Computed values

We ran HSE06 on Ag$_9$F$_{42}$Lu$_{11}$ in P$\bar{6}$ and found that its volume is 13 Å³/atom.
When Mn$_2$O$_7$Se$_2$ in C2 is calculated with HSE06, the volume is 14 Å³/atom.
We ran r2SCAN+rVV10 on I$_6$SnSr$_2$ in P$\bar{3}$m1 and found that its volume is 44 Å³/atom.
When Sr2Ca2Ag in I4/mmm is calculated with r2SCAN, the volume is 40 Å³/atom.
We ran PBE on AuNaS in P4$_2$/ncm and found that its volume is 24 Å³/atom.
We ran r2SCAN on phase II of Ag$_3$C$_6$CoN$_6$ and found that its volume is 17 Å³/atom.
When Cs$_2$CuF$_6$Fe in Fm$\bar{3}$m is calculated with r2SCAN+U, the volume is 16 Å³/atom.
When F$_6$SrV$_2$ in P$\bar{3}$1m is calculated with r2SCAN+U, the volume is 15 Å³/atom.
When LaSBr in P63mc is calculated with r2SCAN+D4, the volume is 34 Å³/atom.
We ran r2SCAN on Sc2MnAu3 in C2/m and found that its volume is 19 Å³/atom.
When InGeTe2 in R-3m is calculated with r2SCAN+rVV10, the volume is 28 Å³/atom.
When CCa$_2$Co$_2$Ge in Immm is calculated with r2SCAN, the volume is 17 Å³/atom.
When U3N4S in R-3m is calculated with HSE06, the volume is 15 Å³/atom.
When LaCrO4Cl in C2/m is calculated with r2SCAN, the volume is 18 Å³/atom.
We ran r2SCAN+rVV10 on As$_2$MnS$_4$ in C2/c and found that its volume is 24 Å³/atom.
We ran r2SCAN on AuFeMn$_4$ in P4/mmm and found that its volume is 14 Å³/atom.
When H$_4$N$_2$TeZn in P2$_1$ is calculated with PBE, the volume is 14 Å³/atom. Experimentally, it has a volume of 13.15 Å³/atom (293 K, diffraction).
When rubidium lithium beryllium chloride (RbLiBeCl4) in I-4, no. 82 is calculated with PBE, the volume is 28 Å³/atom.
We ran HSEsol on I$_2$MgO$_2$Sr$_2$ in I4/mmm and found that its volume is 23 Å³/atom.
We ran r2SCAN on As$_2$NaO$_8$Pa in C2/m and found that its volume is 16 Å³/atom.
When Ca2Ni5Ga in P-3m1 is calculated with r2SCAN+rVV10, the volume is 17 Å³/atom.
When Al$_5$Co$_2$Zr in I4/mmm is calculated with r2SCAN, the volume is 14 Å³/atom.
We ran r2SCAN+rVV10 on BaBiO2Cl in P-4m2 and found that its volume is 22 Å³/atom.
We ran PBE on NbO$_5$Ta in P$\bar{1}$ and found that its volume is 12 Å³/atom.
We ran r2SCAN+D4 on BiCl$_2$S$_2$Sb in Pmc2$_1$ and found that its volume is 26 Å³/atom.
We ran r2SCAN+U on FePdSn2O6 in Cmmm and found that its volume is 12 Å³/atom.
We ran r2SCAN+U on Co$_2$F$_7$K in I4/mmm and found that its volume is 12 Å³/atom.
We ran r2SCAN on HN$_3$OSi$_3$ in Pm and found that its volume is 14 Å³/atom.
When Hf3Ni2Ru3B2 in P2/m is calculated with r2SCAN, the volume is 13 Å³/atom.
We ran r2SCAN+rVV10 on Na3Mg2PCl4 in R-3m and found that its volume is 23 Å³/atom.
When NeO$_6$Si$_3$ in R$\bar{3}$m is calculated with r2SCAN, the volume is 15 Å³/atom.
We ran r2SCAN+rVV10 on AgCl$_3$Cs in Pm$\bar{3}$m and found that its volume is 27 Å³/atom. As measured, AgCl3Cs (I4/mmm) has a volume of 28.23 Å³/atom (diffraction).